DFT results

r²SCAN+rVV10 run on AgAu2AlTe4 in I-42m finished: width of hyperbolic range = 0.00 eV, mean interband ε2 from 800 to 2500 nm = 15
r2SCAN run on Pd3Pt2Al in Cmmm finished: volume = 14.7 Å³ per atom
r2SCAN run on Ti3Al in Pmmn finished: unscreened plasma energy of free electrons = 2.30 eV, least unscreened plasma energy over polarisations = 1.86 eV, lowest plasmon = 16.66 eV, sunlight absorbed by an opaque piece = 43 %, daylight through a 10 nm film = 20 %, width of hyperbolic range = 0.00 eV
r²SCAN+rVV10 shifted to the HSE06 gap run on KNa4Br5 in C2/m finished: refractive index at long wavelengths = 1.67, electronic permittivity = 2.81, refractive index at 589 nm = 1.70, birefringence at long wavelengths = 0.001, birefringence at 589 nm = 0.002, Abbe number = 37
r2SCAN run on Nb2Ni9Zn in P4/mmm finished: unscreened plasma energy of free electrons = 2.20 eV, least unscreened plasma energy over polarisations = 1.85 eV, lowest plasmon = 15.82 eV, sunlight absorbed by an opaque piece = 35 %, daylight through a 10 nm film = 11 %, width of hyperbolic range = 0.00 eV
r²SCAN+U+rVV10 run on CsBaCrCl6 in P312 finished: nearest neighbours (Cr–Cl) = 2.37 Å, nearest neighbours (Ba–Cl) = 3.04 Å, nearest neighbours (Cs–Cl) = 3.42 Å
HSE06 run on C17H19NO2 in P21 finished: calculated least direct gap = 3.80 eV, calculated band gap with spin-orbit coupling = 3.78 eV
r²SCAN shifted to the HSE06 gap + spin-orbit coupling run on RaPbBr4 in P4/mmm finished: onset of direct absorption at 1 per μm = 3.17 eV, calculated onset above band gap = 0.13 eV, onset of direct absorption at 10 per μm = 3.83 eV, direct absorption at 589 nm = 0.00 per μm, efficiency of an ideal solar cell 0.5 μm thick by direct absorption = 3.0 %
r2SCAN run on LaCoZn2Ga in P4/mmm finished: interband ε2 (3 eV) = 16, interband ε2 (5 eV) = 8.9
r2SCAN run on Cu2Si in Cmcm finished: width of hyperbolic range = 0.00 eV, mean interband ε2 from 800 to 2500 nm = 54
r²SCAN+rVV10 run on Y6Sn2BiTe3 in C2/m finished: volume = 29.9 Å³ per atom
r2SCAN run on LaYPd4Si4 in P4/mmm finished: elastic constant (C11) = 210 GPa, elastic constant (C12) = 72.7 GPa, elastic constant (C13) = 110 GPa, elastic constant (C33) = 213 GPa, elastic constant (C44) = 69.9 GPa, elastic constant (C66) = 46.4 GPa
r2SCAN run on Zr2NbFe5B2 in P4/mbm finished: mean Bader basin volume (Zr) = 12.2 Å³, mean Bader basin volume (Nb) = 13.7 Å³, mean Bader basin volume (Fe) = 12.5 Å³, mean Bader basin volume (B) = 8.8 Å³
r2SCAN run on Y4Zn3Al in Pmmm (remark: metallic, and in good metals electrons carry most of the heat) finished: bulk over shear modulus = 1.57, longitudinal sound speed = 4.81 km/s, transverse sound speed = 2.82 km/s, mean sound speed = 3.13 km/s, Debye temperature = 328 K, minimum lattice thermal conductivity = 0.72 W/(m K)
r2SCAN run on ThPt3Si in I4mm finished: colour CIELAB (L*) = 72, colour CIELAB (a*) = -5, colour CIELAB (b*) = -4, colour CIELAB (C*) = 6
r²SCAN+U run on Mn4Ta2O9 in P-3c1 finished: gap slope with pressure = -27.0 meV/GPa, calculated gap slope with log volume = 4.27 eV, calculated least direct gap slope with log volume = 4.27 eV, log moment slope with log volume = 0.12, hydrostatic bulk modulus = 158 GPa; vs measured: bulk modulus 153.3 GPa (powder, high-pressure synchrotron XRD)